DFT results

Within PET-OMat-S (machine-learned potential), tetragonal Hf$_2$AgScO$_6$ (#121) is found to have a volume of 13 Å³/atom.
Within MACE-MPA-0 (machine-learned potential), hexagonal PdIrMn$_6$ (#187) is found to have a bulk modulus of 56 GPa.
Within vdW-DF-cx, LaIrSi3 (I4mm) (-0.75% biaxial strain in the (110) plane) is found to have a density of states within about 0.2 eV of the Fermi level of 0.326 states/eV per atom, an energy relative to the unstrained cell of 1.508 meV/atom and a mean in-plane stress, positive in tension of -1.794 GPa.
rhombohedral GaScO$_3$ (#161) (on the lattice of ScAlO3) was studied in mBJ (remark: doubtful), where its mean electron effective mass equals 3.28 m_e.
Within PBE+D3(BJ), orthorhombic AlGaInP$_3$ (#44) is found to have a mean electron effective mass of 0.15 m_e.
Within PBEsol, spinel zinc aluminum selenide is found to have a volume of 21 Å³/atom. In experiments on ZnAl2Se4 (I-4), the volume is 23.58 Å³/atom (diffraction).
hexagonal Cu$_5$Ni$_4$Co (#187) was studied in PBEsol (remark: doubtful), where its lattice constant a equals 2.461 Å, its lattice constant c equals 20.52 Å, its density equals 9.434 g/cm³ and its mean distance to the nearest neighbour equals 2.461 Å.
Within HSE06@PBE, monoclinic ordered In$_{0.5}$Al$_{1.5}$O$_3$ (#8) is found to have a calculated smallest direct gap of 5.240 eV.
Within PBEsol, a 2D form of aluminum thiophosphate is found to have a mean distance to the nearest neighbour of 2.109 Å, a height between the outermost atoms of 3.660 Å, a lattice constant a of 7.252 Å, a lattice constant b of 10.86 Å and a mean distance from the Al site to its 6 nearest neighbours of 2.429 Å.
CrVBi2 (P-3m1) was studied in PET-OMat-S (machine-learned potential) (remark: without LO-TO splitting), where its highest zone-center phonon frequency equals 215 cm-1.
orthorhombic Ni$_2$CoRuSi$_8$ (#65) was studied in PBE, where its volume equals 14 Å³/atom.
tetragonal WAg$_4$O$_4$ (#139) was studied in LDA (remark: doubtful), where its hole mass (harmonic mean over directions) equals 0.287 m_e.